DFT results

Au$_2$In$_3$Sn (space group R$\bar{3}$m, No. 166), R$\bar{3}$m configuration, 50% heteroatomic pairs; r2SCAN meta-GGA; calculated energy gap: 0.0 eV
WMoSe$_4$ (space group P$\bar{6}$m2, No. 187), uniaxially strained by -0.75% along [0001]; PBE0@PBE; calculated energy gap: 1.8 eV [expt.: Mo0.5W0.5Se2 (monolayer, P63/mmc): optical gap 1.65 eV (monolayer, 12 K, photoluminescence)]
ZnGeP$_2$ (space group I$\bar{4}$2d, No. 122), cell parameters taken from SnGeP$_2$; DFT-LDA; calculated energy gap: 0.0 eV [expt.: unstrained ZnGeP2 (chalcopyrite, I-42d): band gap 2.2 eV (298 K)]
Hf$_3$ZrSe$_8$, sheet, ε = +6% along the shortest lattice translation, zero transverse strain; r2SCAN meta-GGA; calculated energy gap: 1.1 eV
HfTi$_3$Si$_2$Ge$_2$ (space group Pm, No. 6), ε$_{biax}$ = -2.25% in the (001) plane, all other strains zero; r2SCAN meta-GGA; calculated energy gap: 0.0 eV
cubic perovskite LaAlO$_3$, ε$_{biax}$ = +4.5% in the (111) plane, all other strains zero; HSE06 hybrid DFT; calculated energy gap: 4.5 eV [expt.: unstrained LaAlO3 (perovskite, R-3c): band gap 5.6 eV]
hexagonal CdTe; HSE06@PBE; calculated energy gap: 1.4 eV [expt.: CdTe (P63mc): band gap 1.47 eV (film, UV-Vis absorption)]
SiBr$_4$ (space group P2$_1$/c, No. 14); rev-vdW-DF2; calculated energy gap: 3.8 eV
rhombohedral GeBiSbTe4 (space group R3m, No. 160), +2% biaxial strain parallel to (0001); DFT (PBEsol); calculated energy gap: 0.0 eV [expt.: unstrained GeBiSbTe4 (trigonal, R-3m): band gap 0.2 eV]
Ga2Al2Sb3As (space group Fmm2); HSE06@PBE; calculated energy gap: 0.8 eV
TiNbH$_4$ (space group R$\bar{3}$m, No. 166); DFT (PBE); calculated energy gap: 0.0 eV
CsNaPb$_2$Br$_6$ (space group P4/mmm, No. 123); HSE06@PBE; calculated energy gap: 2.1 eV
Ga$_2$PAs (space group P3m1, No. 156); GW (G0W0@PBE); calculated energy gap: 1.6 eV [expt.: GaP0.5As0.5 (alloy, F-43m): band gap 2.05 eV]
Hf$_2$ZrBC$_2$ (space group P3m1, No. 156); SCAN; calculated energy gap: 0.0 eV
Al$_3$AsSb$_2$ (space group Cc, No. 9); HSE06@PBE; calculated energy gap: 1.8 eV
ZnLa$_2$O$_4$ (space group I4/mmm, No. 139), shear strain of +1.12% between the [110] and [001] directions; DFT (PBEsol); calculated energy gap: 0.4 eV
antifluorite Na$_2$S (space group Fm$\bar{3}$m, No. 225), ε$_{biax}$ = +1.6% in the (001) plane, all other strains zero; DFT-LDA; calculated energy gap: 2.1 eV
GeS$_2$ (space group P4$_2$/nmc, No. 137); r²SCAN+rVV10; calculated energy gap: 1.5 eV [expt.: GeS2 (amorphous, glass): optical gap 3.2 eV (approximate)]
Na$_4$Au$_3$ (space group Cmmm, No. 65), (001) in-plane biaxial strain of +0.5%; revPBE; calculated energy gap: 0.0 eV
Ba2PbP2 (space group Cmc21); DFT-LDA; calculated energy gap: 0.2 eV
GeZrO$_3$ (space group Amm2, No. 38); HSE06@PBE; calculated energy gap: 3.6 eV
Ba$_2$SrTi$_3$O$_9$ (space group Cmm2, No. 35), (010) in-plane biaxial strain of -2.4%; DFT (PBEsol); calculated energy gap: 1.8 eV
B2 VRu (space group Pm-3m); r2SCAN meta-GGA; calculated energy gap: 0.0 eV [expt.: band gap 0 eV (CsCl type, a metal, no gap)]
LiMg$_2$Pt (space group Fm$\bar{3}$m, No. 225), (001) in-plane biaxial strain of +1%; r2SCAN meta-GGA; calculated energy gap: 0.0 eV
W$_3$MoO$_{12}$ (space group P4, No. 75), (001) in-plane biaxial strain of -3%; HSE06@PBE; calculated energy gap: 2.7 eV
Zr$_2$PtNiSi$_4$ (space group Pm, No. 6), (001) in-plane biaxial strain of +1%; DFT (PBE); calculated energy gap: 0.0 eV
W$_2$SSe$_3$ (space group P3m1, No. 156); HSE06@PBE (remark: doubtful: the k-points may have missed a band edge, or a crossing of bands); calculated energy gap: 1.2 eV
P4S5 (space group P21/m), at 2 GPa; GLLB-SC; calculated energy gap: 3.5 eV
SrCaPI (space group Pmm2, No. 25), at 3 gigapascals; GW (G0W0@PBEsol); calculated energy gap: 1.8 eV
AlGa$_5$P$_6$ (space group Cm, No. 8), (100) in-plane biaxial strain of +1%; GLLB-SC; calculated energy gap: 2.4 eV
Sr$_3$Ru$_2$O$_7$ (space group I4/mmm, No. 139); HSE06 hybrid DFT; calculated energy gap: 0.0 eV
GaAl$_2$PAs$_2$ (space group P3m1, No. 156); DFT (PBE); calculated energy gap: 1.4 eV